Simulation summary

When the Nb-Ir compound Nb5Ir7 (space group Pmm2, #25) (ε_[010] = +2.4%, uniaxial) is calculated with r2SCAN, the maximum first-shell bond length around iridium is 2.991 Å and the average strain perpendicular to the loading direction is -0.643 %.

We ran HSE06 on Ba2LaRuO6 (space group R-3) (+1.6% uniaxial strain along [1-100], other dimensions held) and found that its largest single-site spin moment (m_max) is 2.202 μB, its strain energy is 2.008 meV per atom and its longitudinal stress in uniaxial tension (+) or compression (−) is 3.020 GPa. Experiment gives unstrained Ba2LaRuO6 (P-1) an ordered moment of 1.96 μB (powder, for Ru, neutron diffraction).

When the Fe-Rh-Al compound FeRh3Al2 (space group P4/mmm, #123) ((001) biaxial strain, ε = -0.8%) is calculated with LDA, the magnetic moment is 0.65 μB/atom.

When the Ti-In compound TiIn7 (space group Fm-3m, #225) is calculated with SevenNet-l3i5 (machine-learned potential), the formation energy is 0.02 eV/atom.

When scandium bismuth sulfide (ScBiS3) (space group R3c, #161) is calculated with r2SCAN+rVV10, the direction-averaged hole mass m_h (harmonic mean) is 0.982 m₀.

When iridium molybdenum oxide (IrMoO5) (space group Pmma, #51) is calculated with r2SCAN, the formation energy is -1.43 eV/atom.

When MgGeS3 (space group Pnma, #62) is calculated with PBEsol, the formation energy is -0.60 eV/atom.

We ran PBEsol on zinc-blende aluminium arsenide (space group F-43m, #216) ((001) biaxial strain, ε = -2%) and found that its lowest ω_opt(Γ) (< 0 if imaginary) is 359.5 1/cm, its average high-frequency dielectric constant is 9.473 and its long-wavelength index of refraction (isotropic average) is 3.078. In experiments on unstrained AlAs (F-43m), the electronic permittivity is 8.5. In experiments on unstrained AlAs (zincblende, F-43m), the refractive index is 3.178 (300 K).

We ran HSE06 on Pt3Zn4 (space group R-3m) and found that its DOS within ~0.2 eV of E_F is 0.316 states/eV per atom, its shear modulus (VRH average) is 34.48 GPa, its aggregate Young's modulus Y (VRH) is 95.74 GPa, its elastic tensor component C11 is 220.5 GPa, its elastic tensor component C12 is 123.4 GPa and its elastic tensor component C13 is 102.5 GPa.

We ran MACE-MPA-0 (machine-learned potential) on NpSi2 (space group C2/c) (+3% biaxial strain in the (001) plane) and found that its strain energy is 15.98 meV per atom and its ⟨σ_∥⟩ (tension positive) is 4.448 GPa.

We ran HSE06+D3(BJ) on BiVSe4 (space group C2/m) and found that its computed E_gap is 0.00 eV.

We ran HISS on α-nickel(II) molybdate and found that its computed E_gap is 4.90 eV. Experimentally, it has a band gap of 2.2 eV.

When the Pd-Ag-Cu compound Pd3Ag2Cu2 (space group C2/m, #12) is calculated with PBEsol, the lattice parameter a is 8.624 Å, the b lattice parameter is 3.952 Å, the length of lattice vector c is 5.888 Å, the ρ is 11.02 g/cc, the ⟨d_NN⟩ is 2.600 Å and the ∠(a, c) of the conventional cell is 95.89 degrees.

We ran mTASK on magnesium thallium aluminum telluride (MgTlAlTe4) (space group I-4, #82) and found that its direction-averaged hole mass m_h (harmonic mean) is 0.350 m₀.

When MgZn2HgSTe3 (space group Pm) is calculated with M06-2X, the computed E_gap is 3.50 eV.

We ran r2SCAN on SrCaCoMoO6 (space group P42/m) and found that its ρ is 5.293 g/cc, its ⟨d_NN⟩ is 2.047 Å, its lattice parameter a is 5.420 Å and its length of lattice vector c is 8.086 Å.